At the r²SCAN+rVV10 level, Br6CdK2Tl (space group #14) shows a bulk resistivity times mean free path along the axis where the product is largest of 95.3 ×10⁻¹⁶ Ω m². According to DFT-r2SCAN, IrRhZr4 (space group #97) has an ε1 at 633 nm of 2.8 and an ε″(633 nm) of 25. At the DFT-HSE06 level, NdS3Yb (space group #63) (remark: 4f levels left out) shows a calculated bandgap energy of 1.6 eV. At the r²SCAN+rVV10 level, (H3O)2UF6 (space group C2/m) shows an energy above hull (E_hull) of 60 meV atom⁻¹, a cohesive energy of 4.26 eV atom⁻¹, a D_calc of 3.85 g/cc and a formation enthalpy with spin-orbit coupling of -2.195 eV atom⁻¹. At the r²SCAN + spin-orbit coupling level, Mn4CoAuN2 (space group P-6m2) shows a Co orbital moment for magnetization along the a axis of 0.061 μ_B, an Au orbital moment for magnetization along the a axis of 0.016 μ_B, a Co orbital moment for magnetization along the c axis of 0.081 μ_B and an Au orbital moment for magnetization along the c axis of 0.002 μ_B. According to DFT-r2SCAN, NaCd(BF4)F2 (space group C2) has a formation energy of -2.9 eV atom⁻¹. According to r²SCAN + spin-orbit coupling, Ag2InO4Y (space group #164) has a spin splitting of the valence band of 0.00 meV, a linear-in-k valence-band spin-splitting parameter of 0.00 eV Å, a magnitude of the conduction-band spin splitting of 0.00 meV and a spin-splitting parameter α of the conduction band of 0.00 eV Å. According to DFT-HSE06, rock-salt LuBi (space group Fm-3m) has a calculated bandgap energy of 0.0 eV. As measured, it has a band gap of 0 eV (metallic, no gap). According to DFT-r2SCAN, RuTa3S6 (space group P6322) has a bulk resistivity times mean free path along the axis where the product is largest of 53.8 ×10⁻¹⁶ Ω m². At the DFT-r2SCAN level, AlFeHfMn (space group #216) shows a mean Bader charge on hafnium atoms of 1.11 e, a mean Bader charge on manganese atoms of -0.59 e, a mean Bader charge on iron atoms of -1.13 e and a mean Bader charge on aluminum atoms of 0.61 e. At the DFT-r2SCAN level, MoP2Ti (space group #44) shows an unscreened Drude plasma energy of 1.69 eV, a minimum unscreened plasma energy over polarizations of 1.09 eV, a ħω of the lowest plasmon of 21.16 eV, an αs (opaque sample) of 48 %, a VLT (10 nm film) of 18 % and an energy width ΔE of the hyperbolic window of 0.00 eV. At the DFT-r2SCAN level, AsS2SnY4 (space group #74) shows a mean Bader charge on yttrium atoms of 1.76 e, a mean Bader charge on tin atoms of -1.91 e, a mean Bader charge on arsenic atoms of -1.91 e and a mean Bader charge on sulfur atoms of -1.60 e.